Simulation summary

Q: What does PBEsol give for Mn3Co2 (space group C2/m)?
A: The average volume per atom is 10.1 A^3/atom.

Task: estimate the PET-OMAD-S (machine-learned potential) result for CGe2La2Sc2 (space group I4/mmm).
Answer: average volume per atom 22.5 A^3/atom

Task: estimate the r²SCAN result for alpha-O3Ti2.
Answer: average volume per atom 10.4 A^3/atom
Measurements on it find a volume of 10.44 Å³/atom (diffraction).

Task: estimate the SevenNet-l3i5 (machine-learned potential) result for Se6Sn5 (space group C2/m).
Answer: average volume per atom 28.8 A^3/atom